Simulation summary

1. BaSrScSbO6 (space group R3): MACE-MPA-0 (machine-learned potential) volume per atom 14 Å³/atom
2. barium aluminum titanium oxide BaAl2TiO6 (space group R3), ordered R3 structure with 67% unlike-atom pairs: HSE06 formation enthalpy -3.2 eV per atom
3. ZnHg5S4Te2 (space group P3m1): LDA formation enthalpy -0.3 eV per atom
4. C40 tantalum disilicide (space group P6_422), uniaxial strain ε = -1% along [11-20]: AM05 volume per atom 14 Å³/atom [experimental value: unstrained TaSi2 (P6422): volume = 14.47 Å³/atom (diffraction)]
5. beryllium cadmium tin oxide BeCdSnO4 (space group I-4): SevenNet-0+D3(BJ) (machine-learned potential) Voigt–Reuss–Hill shear modulus 31.46 GPa, Hill-averaged Young's modulus 83.37 GPa, second-order elastic constant C11 152.7 GPa, second-order elastic constant C12 80.22 GPa, second-order elastic constant C13 61.37 GPa, second-order elastic constant C33 74.03 GPa
6. BiAs3Se6 (space group P2_1/m), (001) plane strained biaxially by -0.75%: evGW0@r2SCAN calculated band gap 1.0 eV
7. Ta2ScLuN4O2 (space group Fmm2): r2SCAN+rVV10 median energy of optical transitions 4.999 eV
8. RbCsSb2O5 (space group P1): WC (remark: doubtful: it includes the strain energy of another functional's geometry) formation enthalpy -1.6 eV per atom